Computed values

Calculations on cubic MgHfIrAl (F-43m, No. 216) with DFT (r2SCAN) (remark: without LO-TO splitting) yield a top zone-centre optical mode of 341 cm⁻¹.
In experiments on unstrained HgSe (F-43m), the highest zone-centre phonon is 133 cm⁻¹ (90 K, Raman scattering). Calculations on zinc-blende mercury(II) selenide (+2% (110) biaxial strain) with BEEF-vdW (remark: without LO-TO splitting) yield a top zone-centre optical mode of 101 cm⁻¹.
Calculations on monoclinic YInGaAlP<sub>4</sub> (Pm, No. 6) with DFT (r2SCAN) (remark: without LO-TO splitting) yield a top zone-centre optical mode of 428 cm⁻¹.
With DFT (LDA), we obtain for monoclinic AgBS<sub>2</sub> (C2/c, No. 15) (remark: without LO-TO splitting) a top zone-centre optical mode of 812 cm⁻¹.
With rVV10, we obtain for Sn3S2SeTe3 (R3) (remark: without LO-TO splitting) a top zone-centre optical mode of 240 cm⁻¹.
Calculations on AgCu (Pm-3m) with hybrid DFT (HSE06) (remark: without LO-TO splitting) yield a top zone-centre optical mode of 179 cm⁻¹.
Calculations on orthorhombic Ta<sub>6</sub>NiPt<sub>3</sub> (Amm2, No. 38) (-0.75% (100) biaxial strain) with EAM (force field) (remark: without LO-TO splitting) yield a top zone-centre optical mode of 178 cm⁻¹.
Calculations on tetragonal AuO (P4<sub>2</sub>/mmc, No. 131) with DFT-PBEsol (remark: without LO-TO splitting) yield a top zone-centre optical mode of 433 cm⁻¹.
Calculations on triclinic C<sub>5</sub>H<sub>3</sub>ClN<sub>2</sub>O<sub>2</sub> (P1, No. 1) (P = 4 GPa) with HSE06+D3(BJ) (remark: without LO-TO splitting) yield a top zone-centre optical mode of 3281 cm⁻¹.
With DFT-PBEsol, we obtain for monoclinic NaRb<sub>2</sub>N (C2, No. 5) (remark: without LO-TO splitting) a top zone-centre optical mode of 381 cm⁻¹.
Calculations on trigonal SrCa<sub>2</sub>P<sub>2</sub> (P-3m1, No. 164) with DFT-PBEsol (remark: without LO-TO splitting) yield a top zone-centre optical mode of 264 cm⁻¹.
Calculations on trigonal YScCu<sub>2</sub>Ga<sub>2</sub> (P-3m1, No. 164) (P = 3 GPa) with hybrid DFT (HSE06) (remark: without LO-TO splitting) yield a top zone-centre optical mode of 247 cm⁻¹.